Simulation summary

[DFT-r2SCAN] MoHg2O4 (I4/mmm, tetragonal): D(E) averaged from about 0.2 eV below to about 0.2 eV above EF = 0.382 states/eV per atom
[SCAN] PdPtSi2 (Pmn21, orthorhombic), uniaxial [100] strain of -4.5%, laterally clamped: D(E) averaged from about 0.2 eV below to about 0.2 eV above EF = 0.258 states/eV per atom
[DFT (LDA)] ordered Cd0.2Zn0.8Se (I-4m2, tetragonal), ε_biax = +1.2% in the (001) plane: mean atomic volume = 23.1 A^3/atom
[DFT-r2SCAN] fluorite CdF2: direction-averaged hole mass mh (harmonic mean) = 2.726 m₀, Tm = 1154 K [experiment: melting point = 1100 °C (cubic)]
[DFT-PBE] Ga3InP2Sb2 (R3m, rhombohedral), at the lattice parameters of InGa3As2Sb2: D(E) averaged from about 0.2 eV below to about 0.2 eV above EF = 0.051 states/eV per atom
[DFT-PBEsol] Si2N2O (Imm2): mean atomic volume = 12.1 A^3/atom [experiment: Si2N2O (Cmc21): volume = 11.76 Å³/atom (diffraction)]
[DFT-PBEsol] ordered Sn0.5Ge0.5O2 (Pmn21, orthorhombic), uniaxial [100] strain of +4.5%: electron band mass = 0.16 m₀
[SevenNet-0 (machine-learned potential)] MoW2Nb (P2/m, monoclinic), ε_biax = +2% in the (001) plane: mean atomic volume = 16.8 A^3/atom
[WC] Pt2SeTe3 (P-1) (remark: doubtful): D(E) averaged from about 0.4 eV below to about 0.4 eV above EF = 0.352 states/eV per atom
[DFT-PBEsol] ZnC2Se2 (Pc, monoclinic), at a pressure of 4 GPa: longest Se bond length in the first coordination shell = 2.056 Å, ΔV/V = -5.554 %
[r2SCAN+rVV10] GaSb: mean atomic volume = 28.5 A^3/atom
[revPBE] Ga3Pt2 (P-3m1, trigonal): calculated band gap = 0.00 eV
[DFT-r2SCAN] SiWSe5 (I4mm, tetragonal): D(E) averaged from about 0.2 eV below to about 0.2 eV above EF = 0.388 states/eV per atom
[DFT-PBEsol] ordered SnS1.8Se0.2, 2D form, in-plane εxx = εyy = +1%: direction-averaged hole mass mh (harmonic mean) = 0.445 m₀, E_strain = 2.023 meV per atom, average in-plane stress (tensile positive) = 0.868 N/m
[PBE+D3(BJ)] NbWS2Se2 (P3m1): mean atomic volume = 19.3 A^3/atom
[CHGNet 0.3.0 (machine-learned potential)] CoPtFeMn (P4mm, tetragonal), uniaxial [001] strain of -4.5%: mean atomic volume = 13.1 A^3/atom
[DFT-PBEsol] Pd2Ni2SiGe3 (Pm): mean atomic volume = 14.2 A^3/atom
[DFT-PBEsol] NiHgO2 (R-3m, rhombohedral): formation energy from the elements = -0.64 eV/atom
[r2SCAN+D3(BJ)] AlB7P8 (Pmm2, orthorhombic): calculated band gap = 0.38 eV
[r2SCAN+D3(BJ)] ordered In0.25Ga0.75S (P3m1, trigonal), ε_biax = -1% in the (0001) plane: mean atomic volume = 22.3 A^3/atom
[PET-OMat-S (machine-learned potential)] collapsed tetragonal Fe2CaAs2 (I4/mmm, tetragonal), ε_biax = -1.6% in the (110) plane: minimum optical phonon frequency ω_min at the Γ point (imaginary modes negative) = 150.7 1/cm
[MACE-MPA-0 (machine-learned potential)] CrN (I4/mmm), +1.2% biaxial strain in the (100) plane: mean atomic volume = 8.8 A^3/atom [experiment: unstrained CrN (Fm-3m): volume = 8.92 Å³/atom (diffraction)]
[DFT-PBE] HfMgSi2O7 (C2, monoclinic), uniaxial [010] strain of +3%: electron band mass = 0.66 m₀
[PBE+D3(BJ)] 1T-HfS2 (P-3m1, trigonal) (remark: doubtful): mean atomic volume = 21.6 A^3/atom